Calculated properties

TiTaAl6 (Cmmm), neutral Ti vacancy, 32-atom cell by PBEsol → density of states within about 0.4 eV of the Fermi level 0.297 states/eV per atom
rutile GeO2 (P42/mnm), N substituting for O, 1 in 16 by optB88-vdW (remark: doubtful: it includes the strain energy of another functional's geometry) → substitution energy 3.88 eV
TiIn3O6 (R3, No. 146) by PBE → density 6.375 g/cm³, mean distance to the nearest neighbour 2.075 Å, lattice constant a 5.507 Å, lattice constant c 14.53 Å, mean distance from In to its 6 nearest neighbours 2.253 Å, mean distance from Ti to its 6 nearest neighbours 2.048 Å
ZrSiO4, thin (110)-oriented layer, about 9 Å thick, with S for the outermost O by PBEsol → mean distance to the nearest neighbour 1.801 Å, height between the outermost atoms 10.10 Å, distance from a replaced site to the nearest atom of the rest of the film 2.092 Å
PdAu2 (Cmcm, No. 63) by PET-OMat-S (machine-learned potential) → energy of formation -0.11 eV/atom
Mo2Fe (0 0 1) surface (Fmmm, No. 69), 6.4 Å film by PBE → net moment 0.79 μB/atom
InGaBi2 (11-20) surface (R-3m, No. 166), 8.5 Å film by WC → surface energy 0.48 J/m2
orthorhombic PdS2 (Pbca, No. 61), two-dimensional structure, 1 layer by optB88-vdW → calculated smallest direct gap 1.579 eV
Pt2SnSi (1 0 0) surface (Pmn21, No. 31), 5.4 Å film by r2SCAN (remark: doubtful: it includes the strain energy of another functional's geometry) → surface energy 1.27 J/m2
FePtPdNi (Pmmm, No. 47), Al atom occupying a Pt lattice site (Al_Pt), 25% Al by PBEsol → density of states within about 0.4 eV of the Fermi level 0.961 states/eV per atom, spin polarisation near the Fermi level -60.21 %, net spin moment of the cell 16.55 μB, largest spin moment on one atom 2.989 μB
ZrSiC2 (P63mc), (10-10) surface, 5.7 Å film by PET-OMat-S (machine-learned potential) → surface energy 1.02 J/m2
beta-LiAl (Fd-3m) by r2SCAN+D3(BJ) → volume 15.5 Å³/atom
HfTiW4 (F-43m), neutral Hf-on-W antisite, 24-atom cell by r2SCAN → density of states within about 0.4 eV of the Fermi level 0.509 states/eV per atom
thortveitite-type Cd2As2O7 (C2/m) by PBEsol → volume 13.9 Å³/atom; vs experiment: volume = 13.55 Å³/atom (293 K, diffraction)
HfZrTi2O8 (Pm, No. 6), P atom occupying an O lattice site (P_O) (site 7 of 8), 1 in 16 by r2SCAN → lattice constant a 6.166 Å, lattice constant b 3.885 Å, lattice constant c 9.107 Å, mean distance from the doped site to its 2 nearest neighbours 2.492 Å, change in volume per atom -2.398 %
Mg3ZnSe4 (P-43m, No. 215) by PET-OMAD-S (machine-learned potential) → bulk modulus 49 GPa
zinc blende SiC (1 1 0) surface, 4.6 Å film, hydrogen-capped by r2SCAN → electron affinity 2.30 eV
SnPb3Te4 (Pm-3m) by r2SCAN+rVV10 → elastic Debye temperature 195.2 K
hcp Cd (0001) surface (P63/mmc, No. 194), 13.2 Å film by LDA (remark: doubtful: the k-mesh, or the interpolation on it, may be too coarse) → density of states within about 0.2 eV of the Fermi level 0.188 states/eV per atom
siderite (FeCO3) by PBEsol → lattice constant a 4.674 Å, lattice constant c 14.89 Å; vs experiment: a = 4.689, c = 15.373 Å (siderite, calcite type)
CdMnS2 (Pmn21) by SevenNet-l3i5 (machine-learned potential) → volume 24.1 Å³/atom
CsBSe3 (0 0 1) surface (P21/c, No. 14), 8.9 Å film by PBE → ionization energy 4.51 eV
SrAuAs (Cmcm, No. 63), Si atom occupying an As lattice site (Si_As), under +3% of biaxial strain in the (10-10) plane (on the ordered crystal's own axes), 1 in 8 by PBE+D3(BJ)-ATM (remark: doubtful: it includes the strain energy of another functional's geometry) → substitution energy 0.64 eV
ThGeSe (I4/mmm, No. 139), Bi atom occupying a Ge lattice site (Bi_Ge), 1 in 10 by r2SCAN → density of states within about 0.4 eV of the Fermi level 0.222 states/eV per atom